formula  space group  case  theory  remark  highest zone-center phonon frequency [cm⁻¹]  experiment
francium rubidium silver telluride FrRbAg₂Te₂  No. 164  under 1.5 GPa  HSE06 hybrid DFT  without LO-TO splitting  140  -
scandium yttrium nitride ScY₄N₅  No. 87  fixed ScIn₄N₅ cell  r2SCAN meta-GGA  without LO-TO splitting  593  -
Pt₃Mg intermetallic  No. 65  -  PET-OMat-S (machine-learned potential)  without LO-TO splitting  260  -
Ge₃TiO₈  No. 10  -  DFT (PBEsol)  without LO-TO splitting  809  -
TiPt₂Se₅Te  No. 8  under 3 GPa  rVV10  without LO-TO splitting  298  -
magnesium gallium tin nitride MgGa₂SnN₄  No. 121  -  PET-OMAD-S+D3(BJ) (machine-learned potential)  without LO-TO splitting  657  -
AgPdAl₂ intermetallic  No. 225  -  AM05  without LO-TO splitting  262  -
Cd₅S₃Se₂  No. 119  uniaxial ε_[001] = +2%, ε⊥ = 0  SevenNet-l3i5 (machine-learned potential)  without LO-TO splitting  254  -
indium aluminum nitride InAlN₂  No. 160  -  PET-MAD-S 1.6 (machine-learned potential)  without LO-TO splitting  792  -
Y3C  Immm  -  PET-OMat-S (machine-learned potential)  without LO-TO splitting  361  -
tin lead silicide Sn₃Pb₂Si₃  No. 38  under 3 GPa  MACE-MPA-0 (machine-learned potential)  without LO-TO splitting  373  -
molybdenum zirconium tin selenide MoZrSnSe₆  No. 146  -  rVV10  without LO-TO splitting  230  -
potassium thallium barium bromide KTlBa₂Br₆  No. 146  fixed KTlPb₂Br₆ cell  HSE06 hybrid DFT  without LO-TO splitting  147  -
lead aluminum niobium oxide Pb₂AlNbO₆  No. 225  -  MACE-MPA-0 (machine-learned potential)  without LO-TO splitting  758  -
Ti₃Te₂Se  No. 155  -  HSE06 hybrid DFT  without LO-TO splitting  299  -
magnesium nickel thorium nitride MgNiTh₂N₄  No. 25  strained +3% in shear between [001] and [100]  PET-MAD-S 1.6 (machine-learned potential)  without LO-TO splitting  603  -
lithium gallium oxide Li₅GaO₄  No. 10  -  DFT (PBEsol)  without LO-TO splitting  667  -
In3Al2N3Sb2  R3m  -  PET-OMat-S (machine-learned potential)  without LO-TO splitting  784  -
PtSSe  C2/m  +1.2% biaxial strain in the (100) plane  PET-OMat-S+D3(BJ) (machine-learned potential)  without LO-TO splitting  324  -
V8Pd  I4/mmm  at 4.5 GPa  r2SCAN meta-GGA  without LO-TO splitting  342  -
CaSiTeO₆  No. 188  -  r2SCAN meta-GGA  without LO-TO splitting  827  -
PbSiGe₂  No. 12  uniaxial ε_[010] = +3%, ε⊥ = 0  DFT (PBEsol)  without LO-TO splitting  354  -
indium sulfide InS  No. 166  -1% equibiaxial strain in (0001)  rev-vdW-DF2  without LO-TO splitting  289  unstrained InS (Pnnm): highest zone-centre phonon = 317.6 cm⁻¹ (single crystal, 300 K, Raman scattering)
stannite Cu₂CdSnS₄  -  under 6 GPa  r2SCAN meta-GGA  without LO-TO splitting  381  -
scandium aluminum nitride ScAlN₂  No. 99  -  r2SCAN meta-GGA  without LO-TO splitting  852  -
TaMo₄ intermetallic  No. 87  -  r2SCAN meta-GGA  without LO-TO splitting  265  -
gallium aluminum arsenide GaAl₆As₇  No. 160  -  DFT (PBEsol)  without LO-TO splitting  384  -
VGa intermetallic  No. 63  -  r2SCAN meta-GGA  without LO-TO splitting  319  -
Gd3ScO  Pm-3m  -2.4% biaxial strain in the (001) plane  MACE-MPA-0 (machine-learned potential)  not the ground state; without LO-TO splitting  345  -
Kr  No. 223  under 1.5 GPa  optPBE-vdW  without LO-TO splitting  122  -
LiO₂Cl  No. 63  -  r2SCAN meta-GGA  without LO-TO splitting  849  -
magnesium aluminum titanium oxide MgAl₂TiO₆  No. 146  -3.6% uniaxial deformation along [0001]  r2SCAN meta-GGA  without LO-TO splitting  747  -